[DFT (PBE)] Sn2GeS6, sheet: ionization energy = 6.69 eV
[DFT (PBEsol)] Nb2PdTe6, 2D sheet, -0.75% biaxial strain in its plane: theoretical band gap = 0.00 eV
[DFT-LDA] 1T-MnLi2O2, +0.5% uniaxial strain along [0001]: largest spin moment on one atom = 4.286 μB
[DFT (PBEsol)] MoTe2, 2D sheet, +3% uniaxial strain in its plane, at right angles to a shortest lattice vector: ionization energy = 4.94 eV
[PET-OMat-S (machine-learned potential)] tetragonal In5SbAs4 [#119]: formation energy = -0.20 eV/atom
[LAK] rhombohedral SnSi4C5 [#160], +2.25% shear strain between [1-100] and [0001]: hole mass (harmonic mean over directions) = 0.627 m_e
[PET-OMat-S (machine-learned potential)] tetragonal Al2GaYN4 [#111]: shear modulus (Hill average) = 58.35 GPa, Young's modulus (Hill average) = 155.4 GPa, elastic constant C11 = 211.9 GPa, elastic constant C12 = 122.7 GPa, elastic constant C13 = 125.6 GPa, elastic constant C33 = 215.2 GPa
[PBE+U] tetragonal V2Sr3O5F2 [#139]: net magnetic moment = 0.00 μB/atom
[PET-OMat-S (machine-learned potential)] hexagonal CrGdGe3 [#194]: bulk modulus = 99 GPa
[DFT-LDA] trigonal TiSiO4 [#164], at 8 GPa: hole mass (harmonic mean over directions) = 1.028 m_e
[DFT (PBEsol)] monoclinic IrW3Ti4Si8 [#6], at 4 GPa: lattice constant a = 5.903 Å, lattice constant b = 3.940 Å, lattice constant c = 9.523 Å, density = 8.698 g/cm³, mean distance to the nearest neighbour = 2.471 Å, shortest distance from Ir to its first shell of neighbours = 2.472 Å
[HSE06@PBE] CdZnSe2 [R3m], on the lattice of MgZnSe2: theoretical band gap = 1.72 eV; vs expt.: unstrained CdZnSe2 (alloy, F-43m): band gap = 2.1 eV (experimental value quoted from Adachi's 2009 compilation)
[PBE+D3(BJ)] wurtzite InSb: volume = 35.1 Å³/atom; vs expt.: InSb (F-43m): volume = 34.12 Å³/atom (diffraction)
[HSE06@PBE] orthorhombic YF3 [#62], +3% biaxial strain in the (001) plane: theoretical band gap = 9.98 eV
[LAK] tetragonal LaYN2 [#123]: volume = 17.2 Å³/atom
[DFT (PBE)] cubic Rh3Ta [#221], on the lattice of TaCo3: density of states within about 0.2 eV of the Fermi level = 0.400 states/eV per atom, mean Fermi velocity = 6.752 10⁵ m/s, Drude plasma energy (mean over directions) = 6.651 eV, resistivity times mean free path, ρλ (mean over directions) = 8.434 10⁻¹⁶ Ω m²
[DFT (PBEsol)] AgCd2AlS4 [Pmn21]: formation energy = -0.69 eV/atom
[PBE+U] tetragonal Mn3Lu4O12 [#139]: formation energy = -2.82 eV/atom
[PBE+D3(BJ)] monoclinic Mo3WTe8 [#6]: volume = 24.4 Å³/atom
[DFT (r2SCAN)] trigonal Cu5Nb2Ti3 [#156]: volume = 14.8 Å³/atom
[DFT (r2SCAN)] rhombohedral GaCuS2 [#160]: energy relative to the I-42d structure = 176.3 meV/atom
[LAK] monoclinic Ge3SiO8 [#10]: mean electron effective mass = 0.33 m_e
[DFT-LDA] MgZnO2 [P-4m2], at 10 GPa: volume = 10.9 Å³/atom
[HSE06@PBE] ZrCl2, 2D sheet: electron affinity = 3.55 eV
[vdW-DF-cx] rhombohedral ZnSiPAs [#160], -3% biaxial strain in the (0001) plane: volume = 19.9 Å³/atom
[DFT (PBE)] rhombohedral GaIn2BiSe6 [#146]: volume = 26.9 Å³/atom
[MACE-MPA-0 (machine-learned potential)] rhombohedral Ti5C2N3 [#166]: elastic constant C44 = 208.4 GPa
[DFT (PBEsol)] orthorhombic HfGeO4 [#65]: transverse speed of sound in a polycrystal = 3.808 km/s, elastic Debye temperature = 569.6 K
[LAK] hexagonal PtFeSb [#189], at 6 GPa: net magnetic moment = 0.96 μB/atom
[DFT (r2SCAN)] tetragonal Pb2Th3 [#127]: volume = 31.8 Å³/atom
[HSE03] Pb4SSe2Te [P3m1]: theoretical band gap = 1.27 eV
[DFT (PBE)] orthorhombic Hf2CSi [#59]: lattice constant a = 3.248 Å, lattice constant b = 5.116 Å, lattice constant c = 7.598 Å, density = 10.44 g/cm³, mean distance to the nearest neighbour = 2.347 Å